{"compound": "willemite-type zinc orthogermanate", "system": "-3% uniaxial strain along [0001]", "method": "HSE06 hybrid DFT", "V/N [A^3/atom]": 13, "lab value": "unstrained Zn2GeO4 (R-3): volume 13.41 Å³/atom (diffraction)"}
{"compound": "Zr3Co4Ge2Si2", "space_group": "Immm", "method": "MACE-MPA-0 (machine-learned potential)", "wavenumber of the lowest-lying optical phonon at the Brillouin zone centre (negative if imaginary) [cm⁻¹]": 100.3}
{"compound": "Rb2NaTa3O9", "space_group": "P-3m1", "method": "DFT (PBEsol)", "V/N [A^3/atom]": 13}
{"compound": "Al4Pt2WTi", "space_group": "Pmm2, No. 25", "method": "EAM (force field)", "V/N [A^3/atom]": 16}
{"compound": "Pb2RuTaO6", "space_group": "P4/mmm", "system": "+2% biaxial strain in the (110) plane, other dimensions held", "method": "OFR2", "computed energy gap [eV]": 0.0}
{"compound": "NiMo2", "space_group": "I4/mcm, No. 140", "method": "DFT (PBEsol)", "V/N [A^3/atom]": 14}
{"compound": "cuprous cyanide (CuCN)", "space_group": "P6mm, No. 183", "system": "+2.4% biaxial strain in the (11-20) plane", "method": "BLYP", "remark": "doubtful: it relaxed to a cell whose proportions differ from the given one's by over 8%", "computed smallest valence-to-conduction band gap at the same k-point [eV]": 2.393}
{"compound": "CdSn2O3", "space_group": "P2_1/m, No. 11", "method": "vdW-DF3-opt1", "V/N [A^3/atom]": 17}
{"compound": "Ni4BSi", "space_group": "P4/mmm, No. 123", "method": "MACE-MPA-0 (machine-learned potential)", "G_VRH [GPa]": 51.71, "Hill Young's modulus E_H [GPa]": 140.8, "ν_VRH": 0.361, "longitudinal wave velocity of the polycrystalline aggregate [km s⁻¹]": 5.892, "transverse wave speed c_T in a polycrystalline solid [km s⁻¹]": 2.748, "θ_D^el [K]": 413.4}
{"compound": "Mn2CN2O2", "space_group": "C2/m, No. 12", "method": "DFT-LDA", "magnetization M [μ_B/atom]": 0.0}
{"compound": "GeAs4S7", "space_group": "P-3m1", "system": "on the lattice of GeSb4S7", "method": "HSE06 hybrid DFT", "computed energy gap [eV]": 0.5}
{"compound": "Y2NiPdAs2", "space_group": "Pmc21", "system": "+1.6% uniaxial strain along [010]", "method": "TPSS", "density of states within about 0.4 eV of the Fermi energy [states/eV per atom]": 0.426}